Compound  Space group  Case  lab value  Method  Remark  Result
Ag2ZnSnS4  I-42m  +1.5% biaxial strain in the (001) plane  -  CAM-B3LYP  without LO-TO splitting  highest Γ-point phonon frequency 342 cm-1
LiScAuIn  F-43m  -  -  PBEsol  doubtful: the gap is so narrow that the bands may be inverted  direction-averaged hole mass mh (harmonic mean) 0.378 m0
AgHg2InSe4  I-42m  -  -  HISS  -  electron band mass 0.07 m0
monoclinic In4Se3S2  C2/m  -  -  LDA  doubtful: it includes the strain energy of another functional's geometry  ΔEf -0.52 eV atom⁻¹
monoclinic Sr2ZrTiO6  C2/m  +0.8% biaxial strain in the (001) plane  -  MACE-MPA-0+D3(BJ) (machine-learned potential)  -  strain energy Es 1.527 meV per atom; average in-plane stress (tensile positive) 2.318 GPa
orthorhombic CaSiO3 (calcium metasilicate)  P212121  -  CaSiO3 (wollastonite, triclinic, P-1): refractive index = 1.63 (at 589 nm, mean index)  PBEsol  -  lowest optical phonon frequency at Γ (imaginary shown as negative) 66.60 cm-1; average high-frequency dielectric constant 2.893; directionally averaged long-wavelength refractive index 1.701
monoclinic MoAs2 (molybdenum diarsenide)  C2/m  +1.5% uniaxial strain along [001]  -  r²SCAN  -  D(E) averaged from about 0.2 eV below to about 0.2 eV above EF 0.297 states/eV per atom; strain energy Es 2.377 meV per atom; σ (uniaxial, tension positive) 3.214 GPa
GaAlN2  Pmn21  -3% biaxial strain in the (001) plane  -  PET-OMat-S (machine-learned potential)  -  atomic volume 10.7 Å³ per atom
TiTaMoRh  F-43m  -  -  r²SCAN  -  mean Fermi velocity ⟨vF⟩ 3.992 10⁵ m/s; free-carrier plasma energy averaged over all directions 3.860 eV; direction-averaged resistivity scaling figure of merit (ρ0λ) 18.81 10⁻¹⁶ Ω m²
orthorhombic Sc4Se3SCl4  Fmm2  -  -  DD-RSH-CAM  -  calculated lowest direct band-gap energy E_dir 3.220 eV
rhombohedral InGa5BSb7  R3m  -  -  PBEsol  -  atomic volume 27.8 Å³ per atom
rhombohedral KTlI2  R3m  -  -  SG4  -  lowest optical phonon frequency at Γ (imaginary shown as negative) 40.25 cm-1
La4RuIrAg2  Pm  -  -  PET-OMat-S (machine-learned potential)  -  isotropic shear modulus μ (Hill approximation) 15.37 GPa; Hill Young's modulus EH 41.77 GPa; highest Γ-point phonon frequency of the simulation cell 137.9 cm-1; mixing enthalpy with respect to P21/m La2IrAg and P21/m La2RuAg -4.125 meV per atom; isotropic Poisson ratio (VRH) 0.359; aggregate compressional wave velocity VP 2.921 km/s
Fr4Na4Te3Se  I4mm  -  -  PBEsol  without LO-TO splitting  highest Γ-point phonon frequency 184 cm-1
Y2H2SeS3  Pm  -0.75% uniaxial strain along [010]  -  rVV10  without LO-TO splitting  highest Γ-point phonon frequency 2533 cm-1
orthorhombic Li2MgBrCl3  Amm2  -  -  PBEsol  doubtful  direction-averaged hole mass mh (harmonic mean) 0.876 m0
Cu2ZnSnS4  I-42m  +0.75% uniaxial strain along [100]  -  r²SCAN  -  calculated lowest direct band-gap energy E_dir 0.315 eV
triclinic ZnTaVO6  P1  +1% biaxial strain in the (001) plane  -  PBEsol  -  unit cell dimension a 3.775 Å; b-axis length 5.371 Å; lattice parameter c 6.803 Å; volumetric mass density 5.011 g/cm^3; mean nearest-neighbour (NN) spacing 1.795 Å; smallest first-neighbour distance of zinc 1.896 Å
monoclinic Cs2InGaSe4  C2  -  -  r²SCAN+D4  -  atomic volume 35.8 Å³ per atom
tetragonal Zr2PdGa  P4/mmm  -  -  HSE06  doubtful: it includes the strain energy of another functional's geometry  ΔEf -0.64 eV atom⁻¹
HfMnGa  I4mm  -  -  LDA  -  ΔEf -0.27 eV atom⁻¹
orthorhombic PbHg4Te5  Imm2  -  -  HSE06  -  calculated lowest direct band-gap energy E_dir 1.154 eV
orthorhombic Pt3GeSi2  C222  -  -  HSE12s  doubtful  atomic volume 15.9 Å³ per atom
trigonal In3N2As  P3m1  -  -  MACE-MPA-0 (machine-learned potential)  -  atomic volume 20.0 Å³ per atom
yellow mercury(II) iodide  Cmc21  -  -  rVV10  -  lowest optical phonon frequency at Γ (imaginary shown as negative) 12.33 cm-1
MgZnHg4Se4Te2  Cm  at 2 GPa  -  HISS  -  calculated bandgap energy 1.13 eV
monoclinic K2ThCu2S4  C2/m  +1.5% biaxial strain in the (100) plane, other dimensions held  -  PBEsol  -  lowest optical phonon frequency at Γ (imaginary shown as negative) 67.27 cm-1
full-Heusler MnCo2Sn  -  -  net moment = 1.26 μB/atom (at 5 K, by SQUID magnetometry, on a polycrystal)  LDA  -  net spin moment 1.25 μB per atom
BaSrLa2Au4Sn4  C2/m  -  -  r²SCAN  doubtful: the cell and its end members may not have kept one structure  mixing enthalpy with respect to P-3m1 BaLaAu2Sn2 and P-3m1 SrLaAu2Sn2 2.828 meV per atom
Ca2RuZnO6  I4/m  on the lattice of Sr2RuZnO6  -  PBEsol+SOC  -  net spin moment 0.20 μB per atom
cubic Cd6TiO8  Fm-3m  -  -  LDA+U  doubtful: the gap is so narrow that the bands may be inverted  direction-averaged hole mass mh (harmonic mean) 0.802 m0
orthorhombic ordered Ba0.5Sr0.5O2  Pmmn  2 + 2 superlattice  -  r²SCAN+D3(BJ)-ATM  -  atomic volume 16.7 Å³ per atom